DFT results

With SevenNet-l3i5 (machine-learned potential), we obtain for Li2MnV3O8 (R3m) an average volume per atom of 11 Å^3/atom. With GLLB-SC, we obtain for AlInGa2O6 (P-3m1) (ε_biax = -1% in the (0001) plane) a CBM effective mass of 0.33 m₀. With GGA-PBE, we obtain for Pb2ZrTiO6 (Amm2) (-1% axial strain in the [010] direction) (remark: doubtful) a hole effective mass (harmonic mean over directions) of 0.602 m₀. With GGA-PBEsol, we obtain for In8P7As (Fmm2) (ε_biax = +2% in the (001) plane) a cell parameter a of 8.521 angstrom, a b lattice parameter of 17.04 angstrom, a cell parameter along the c axis of 11.54 angstrom, a crystallographic density Dx of 4.797 g/cc, a ⟨dNN⟩ of 2.565 angstrom and a shortest center-to-vertex distance in the In coordination polyhedron of 2.558 angstrom. With GGA-PBE, we obtain for R8 Si (R-3) (-0.5% axial strain in the [0001] direction) a ΔE vs. the undeformed cell of 0.181 meV atom⁻¹ and an axial stress under uniaxial loading (tensile positive) of -0.618 GPa. Calculations on Ni6As2P (P-6) with GGA-PBEsol yield an average volume per atom of 12 Å^3/atom. With GGA-PBEsol, we obtain for Mg2Cd3S4Se (R3m) a ΔEf of -0.9 eV/atom. With MACE-MPA-0 (machine-learned potential), we obtain for BaCaHf2O6 (P4/mmm) (remark: without LO-TO splitting) a highest-frequency Γ mode without LO–TO splitting of 810 cm-1. Calculations on an ultrathin sheet of BiInSe3 (biaxially strained in plane by +1.6%) with GGA-PBE (remark: doubtful) yield an electron affinity (EA) of 5.2 eV. Calculations on high quartz (SiO2) (uniaxially strained by +2% along [0001], zero transverse strain) with rigid-ion Morse (force field) yield a ΔE vs. the undeformed cell of 3.367 meV atom⁻¹ and an axial stress under uniaxial loading (tensile positive) of 3.877 GPa. With GGA-PBEsol, we obtain for CuMgO2 (P4/mmm) (at the lattice parameters of CuMnO2) an average DOS within approximately ±0.4 eV of the Fermi level of 0.393 states/eV per atom and a largest single-site spin moment (m_max) of 0.000 Bohr magnetons. With GGA-PBE, we obtain for GeSc2Te4 (I-4m2) (remark: doubtful: it includes the strain energy of another functional's geometry) a ΔEf of -0.9 eV/atom. Calculations on La2TiBiO6 (P4/mmm) with PET-OMat-S (machine-learned potential) (remark: without LO-TO splitting) yield a highest-frequency Γ mode without LO–TO splitting of 683 cm-1. With r²SCAN, we obtain for SiH4 (Cmcm) (at the lattice parameters of GeH4) an average DOS within approximately ±0.2 eV of the Fermi level of 0.151 states/eV per atom. Calculations on HgGa2S4 (Aem2) with r²SCAN yield an average volume per atom of 23 Å^3/atom. Measurements on HgGa2S4 (I-4) find a volume of 22.21 Å³/atom (diffraction). Calculations on NaLa4FeO8 (Cmmm) with PBE+U yield a largest single-site spin moment (m_max) of 4.240 Bohr magnetons.